Calculated properties

Formula & Space group & Case & Functional & Remark & Result & expt. \\
\hline
KNaZnO$_{2}$ & C2/m, No. 12 & - & MACE-MPA-0 (machine-learned potential) & - & V/N 15.8 Å3/atom & KNaZnO2 (P21/c): volume 15.13 Å³/atom (diffraction) \\
Co$_{2}$AgAl$_{3}$ & P3m1, No. 156 & on the lattice of Co2CuAl3 & PBEsol & - & magnetization M 0.49 Bohr magnetons per atom & - \\
CdGa$_{4}$Sb$_{4}$S & R3m, No. 160 & - & HSE06 & - & E$_{form}$ -0.34 eV per atom & - \\
B6NSb5 & Pmm2 & - & PBEsol & without LO-TO splitting & highest Γ-point phonon frequency 906 cm⁻¹ & - \\
GeH4 & P212121 & - & GW (G0W0@HSE06) & - & onset of the high-absorption region (α ≥ 10/μm) 9.782 eV; reflectance R at λ = 589 nm 4.219 %; index of refraction n for 589 nm light 1.517; extinction coefficient k at 589 nm 0.000; index of refraction n for 193 nm light 1.658; extinction coefficient k at 193 nm 0.000 & - \\
CaSnZn$_{2}$O$_{4}$ & Pmm2, No. 25 & - & MACE-MPA-0 (machine-learned potential) & - & incompressibility 58 GPa & - \\
InHfZr$_{2}$N$_{4}$ & P2/m, No. 10 & - & r2SCAN & - & incompressibility 240 GPa & - \\
NaInS$_{2}$ & I$\bar{4}$2d, No. 122 & - & r2SCAN & - & ρ 3.175 g/cc; mean nearest-neighbour distance 2.545 Å; lattice parameter a 6.477 Å; cell parameter along the c axis 10.07 Å; mean distance d$_{avg}$ of the 4 nearest atoms from the Na site 2.770 Å & - \\
Ga$_{6}$PAs$_{5}$ & R3, No. 146 & - & SCAN & doubtful: it includes the strain energy of another functional's geometry & E$_{form}$ -0.38 eV per atom & - \\
PtZn$_{8}$ & I4/mmm, No. 139 & - & PBEsol & - & V/N 13.8 Å3/atom & - \\
Os$_{2}$B$_{3}$ & P6$_{3}$/mmc, No. 194 & - & r2SCAN & - & ρ 14.35 g/cc; mean nearest-neighbour distance 2.067 Å; lattice parameter a 2.927 Å; cell parameter along the c axis 12.88 Å; mean distance d$_{avg}$ of the 7 nearest atoms from the Os site 2.202 Å & density 14.48 g/cm³ (hexagonal, theoretical density), a = 2.91, c = 12.91 Å (hexagonal) \\
Li$_{2}$Nb$_{2}$Se$_{3}$S & P3m1, No. 156 & - & r2SCAN & - & Debye temperature derived from elastic moduli 390.9 K & - \\
GaSc$_{2}$B$_{2}$P$_{4}$N & Imm2, No. 44 & - & PBEsol & - & V/N 15.7 Å3/atom & - \\
C$_{8}$H$_{8}$O$_{2}$Te$_{2}$ & P$\bar{1}$, No. 2 & - & rVV10 & - & V/N 11.5 Å3/atom & - \\
ThBi & Pm-3m & - & optB86b-vdW & - & incompressibility 80 GPa & - \\
CoRh$_{3}$Sb$_{4}$P$_{4}$ & P1, No. 1 & - & MACE-MPA-0 (machine-learned potential) & without LO-TO splitting & highest Γ-point phonon frequency 359 cm⁻¹ & - \\
HfTiN$_{2}$O & I4mm, No. 107 & - & r2SCAN & - & E$_{form}$ -2.35 eV per atom & - \\
UCo$_{2}$Ge$_{2}$ & I4/mmm, No. 139 & +0.8% biaxial strain in the (001) plane & HSE06 & - & computed band gap 0.00 eV & unstrained UCo2Ge2 (LT, ThCr2Si2 type, I4/mmm): band gap 0 eV (a metal, no gap) \\
CO2 & I-42d & - & HSE06 & - & computed direct gap E$_{g}$,dir 10.42 eV; G$_{Hill}$ 140.7 GPa; VRH-averaged elastic modulus E 327.0 GPa; c$_{11}$ 342.6 GPa; c$_{12}$ -24.48 GPa; c$_{13}$ 130.6 GPa & CO2 (solid, Pa-3): Young's modulus 13.12 GPa (80 K) \\
VPt$_{4}$SSe$_{9}$ & P3m1, No. 156 & - & r2SCAN+rVV10 & - & magnetization M 0.09 Bohr magnetons per atom & - \\
A15 Ta & - & - & PBEsol & - & V/N 18.2 Å3/atom & Ta (P-421m): volume 18.44 Å³/atom (295 K, diffraction) \\
Pb$_{3}$GeHg$_{2}$Te$_{6}$ & Cmmm, No. 65 & - & r2SCAN & - & E$_{form}$ -0.23 eV per atom & - \\
MgBeGe$_{2}$P$_{4}$ & I$\bar{4}$, No. 82 & - & PET-OMat-S (machine-learned potential) & without LO-TO splitting & highest Γ-point phonon frequency 520 cm⁻¹ & - \\
Y$_{3}$Co$_{3}$Ge & Cmcm, No. 63 & - & LDA & - & N(E) within ~0.4 eV of E$_{F}$ 1.130 states/eV per atom & - \\